First-principles data

We ran DFT-PBEsol on Mg2AgCa3 in No. 123 and found that its basal-plane ρλ is 11.93 10⁻¹⁶ Ω m², its ρλ along the c-axis is 12.07 10⁻¹⁶ Ω m², its Poisson's ratio (Hill) is 0.298, its longitudinal sound velocity vl (polycrystalline) is 4.223 km/s, its polycrystalline transverse sound velocity is 2.265 km/s and its Debye temperature (elastic) is 247.9 K.
We ran PET-MAD-S 1.6 (machine-learned potential) on HfLaP2 in No. 166 (remark: without LO-TO splitting) and found that its ω_max(Γ) is 330 1/cm.
We ran DFT-PBEsol on Nb3Ti3C4N2 in No. 99 and found that its V/N is 10.3 Å³/atom.
We ran DFT (r2SCAN) on MgIr2Sn2 in P-3m1 (-1.5% biaxial strain in the (11-20) plane) (remark: without LO-TO splitting) and found that its ω_max(Γ) is 316 1/cm.
We ran BLYP on Zn2Mg3Se2Te3 in No. 160 and found that its V/N is 31.7 Å³/atom.
We ran DFT (r2SCAN) on Sc2GeS in No. 194 and found that its V/N is 19.8 Å³/atom.
We ran DFT (r2SCAN) on Cs2AuAs in Cmcm (at 6 GPa) (remark: doubtful) and found that its low-frequency dielectric constant is 11.2.
We ran PET-OMat-S (machine-learned potential) on Ta2HfN in No. 129 (at 4 GPa) (remark: without LO-TO splitting) and found that its ω_max(Γ) is 560 1/cm.
When TaLaBa2O6 in No. 148 (+2.4% uniaxial strain along [1-100]) is calculated with DFT (r2SCAN) (remark: doubtful: a reported test of magnetic order or of stability may not show what is said of it), the strain energy is 2.437 meV atom⁻¹.
We ran SevenNet-l3i5 (machine-learned potential) on Nb4SiC2Sb in No. 187 and found that its bulk modulus K is 167 GPa.
When Ru2YGeP in No. 107 is calculated with DFT-PBEsol (remark: doubtful: it relaxed to a cell whose proportions differ from the given one's by over 8%), the V/N is 16.3 Å³/atom.
We ran PET-OMat-S+D3(BJ) (machine-learned potential) on Cu2Mg2Ca3As4 in No. 164 (on the lattice of Sr3Mg2Cu2As4) (remark: without LO-TO splitting) and found that its ω_max(Γ) is 281 1/cm.
When AlAgV4C2 in No. 187 is calculated with optB86b-vdW, the computed band gap is 0.00 eV.
We ran DFT (r2SCAN) on InGaAlAs3 in Pmm2 and found that its hole effective mass (harmonic mean over directions) is 0.164 mₑ.
When PbSnSSe in R-3m (-1% biaxial strain in the (0001) plane) is calculated with PET-MAD-S 1.6 (machine-learned potential) (remark: without LO-TO splitting), the ω_max(Γ) is 222 1/cm.
When GaInB2As3Sb in No. 8 is calculated with hybrid DFT (HSE06), the V/N is 20.1 Å³/atom.
When BaSrAuGa in R3m is calculated with DFT (r2SCAN), the room-temperature resistivity is 72.1 μΩ cm.
We ran MACE-MPA-0 (machine-learned potential) on Ir2Nb3Ti3 in No. 155 and found that its bulk modulus K is 184 GPa.
When AlInBP3 in No. 8 (+2.4% uniaxial strain along [010]) is calculated with WC, the V/N is 18.7 Å³/atom.
We ran hybrid DFT (HSE06) on PbHgLi2Te4 in No. 121 and found that its hole effective mass (harmonic mean over directions) is 0.224 mₑ.
We ran DFT (r2SCAN) on B-vanadia in No. 15 (+1.5% shear strain between [001] and [010]) (remark: without LO-TO splitting) and found that its ω_max(Γ) is 968 1/cm. When unstrained V2O5 (Pmmn) is measured, the highest zone-centre phonon is 992 cm⁻¹ (Raman spectroscopy).
We ran mTASK on Zn3Mg3Se4Te2 in No. 156 and found that its computed band gap is 2.51 eV.
When ordered HfAs0.5P0.5 in No. 160 is calculated with MACE-MPA-0 (machine-learned potential), the VRH shear modulus G is 82.63 GPa, the E_Hill is 204.9 GPa, the elastic stiffness c11 is 226.1 GPa, the elastic stiffness c12 is 57.36 GPa, the elastic stiffness c13 is 98.48 GPa and the elastic stiffness c33 is 225.5 GPa.
We ran hybrid DFT (HSE06) on GaK4I5 in No. 79 (on the lattice of Rb4GaI5) and found that its computed band gap is 4.16 eV.